Calculated properties

DFT (PBEsol) run on TaZr3C2N2 in R-3m, No. 166 finished: enthalpy of formation = -1.41 eV per atom
DFT (PBEsol) run on Ag4TeSe5 in I4/m finished: enthalpy of formation = -0.05 eV per atom
HSE06 hybrid DFT run on GaSiO3 in P-31m, No. 162 finished: enthalpy of formation = -2.41 eV per atom
HSE06 hybrid DFT run on CoFe3 in P4/nmm, No. 129 (remark: doubtful: it includes the strain energy of another functional's geometry) finished: enthalpy of formation = -0.22 eV per atom
MACE-MPA-0 (machine-learned potential) run on AlGaZn2Ca in Imm2, No. 44 finished: enthalpy of formation = -0.33 eV per atom
r2SCAN meta-GGA run on MgCd2Y3PtCu2 in Amm2 finished: enthalpy of formation = -0.50 eV per atom
BEEF-vdW run on Bi2SnIn2 in C2/m, No. 12 (remark: doubtful: it includes the strain energy of another functional's geometry) finished: enthalpy of formation = 0.07 eV per atom
HSE06 hybrid DFT run on CrV in Fd-3m, No. 227 (remark: doubtful: it includes the strain energy of another functional's geometry) finished: enthalpy of formation = 0.48 eV per atom
HSE06 hybrid DFT run on La2MgSiO6 in I4/m, No. 87 finished: enthalpy of formation = -3.33 eV per atom
SevenNet-0 (machine-learned potential) run on Sn3Mg4 in Immm, No. 71 finished: enthalpy of formation = -0.11 eV per atom
DFT (PBEsol) run on Na3As-type sodium phosphide finished: enthalpy of formation = -0.33 eV per atom [measured: formation enthalpy = -32 kcal/mol, or -0.347 eV/atom (Na3As type)]
PET-OMat-S (machine-learned potential) run on Ga6Mg2Ba in Immm, No. 71 finished: enthalpy of formation = -0.25 eV per atom
TM run on Fe4P2O11 in P-1, No. 2 (remark: not the ground state; doubtful: it includes the strain energy of another functional's geometry) finished: enthalpy of formation = -1.66 eV per atom
DFT (PBEsol) run on Sr2AlGeAs in P21/m finished: enthalpy of formation = -0.69 eV per atom
SevenNet-0 (machine-learned potential) run on ScY2LaO6 in Cm, No. 8 finished: enthalpy of formation = -3.47 eV per atom
PET-OMat-S (machine-learned potential) run on MoZrN in P4/nmm, No. 129 finished: enthalpy of formation = -1.17 eV per atom
HSE06 hybrid DFT run on GaInAsP in P1, No. 1 finished: enthalpy of formation = -0.33 eV per atom
DFT (PBEsol) run on Cu4Cd2SnSiS2Se6 in Cm finished: enthalpy of formation = -0.38 eV per atom
GAM run on Sr5Ta2Sb2O15 in P3m1 (remark: doubtful: it includes the strain energy of another functional's geometry) finished: enthalpy of formation = -2.24 eV per atom
r²SCAN+D3(BJ) run on W2TaS6 in Cm, No. 8, ultrathin sheet, 1 layer finished: enthalpy of formation = -1.00 eV per atom
HSE06 hybrid DFT run on Hg2Cs2Br2ICl3 in Pm, No. 6 (remark: doubtful: it relaxed to a cell whose proportions differ from the given one's by over 8%) finished: enthalpy of formation = -1.22 eV per atom
PET-OMat-S (machine-learned potential) run on HfZrCoSi2 in I-4m2 finished: enthalpy of formation = -0.54 eV per atom
HSE06 hybrid DFT run on Ni2CoV2Si4 in I4mm, No. 107 (remark: doubtful: it includes the strain energy of another functional's geometry) finished: enthalpy of formation = -0.13 eV per atom
r²SCAN+rVV10 run on Co4Se4BrCl3 in P1, No. 1 finished: enthalpy of formation = -0.62 eV per atom
r2SCAN meta-GGA run on CuAg3Sn2S4Se2 in P1 finished: enthalpy of formation = -0.33 eV per atom
DFT (PBEsol) run on GaAg3Sr in I4mm, No. 107 finished: enthalpy of formation = -0.22 eV per atom
r²SCAN+SOC run on InPt4Sc3 in R-3m, No. 166 (remark: doubtful: it includes the strain energy of another functional's geometry) finished: enthalpy of formation = -1.15 eV per atom
r2SCAN meta-GGA run on BiSc6Se3 in P2_1/m, No. 11 finished: enthalpy of formation = -1.22 eV per atom
PET-OMat-S (machine-learned potential) run on NiRu5Nb4 in C2/m, No. 12 finished: enthalpy of formation = -0.19 eV per atom
r2SCAN meta-GGA run on V2HfB6 in P6/mmm, No. 191 finished: enthalpy of formation = -0.80 eV per atom
r2SCAN meta-GGA run on Pt2YMg in P4/mmm, No. 123 (remark: doubtful: it relaxed to a cell whose proportions differ from the given one's by over 8%) finished: enthalpy of formation = -1.10 eV per atom
OFR2 run on hexagonal vanadium disilicide (remark: doubtful: it includes the strain energy of another functional's geometry) finished: enthalpy of formation = -0.44 eV per atom [measured: formation enthalpy = -112.4 kJ/mol, or -0.3883 eV/atom (powder, high-temperature calorimetry)]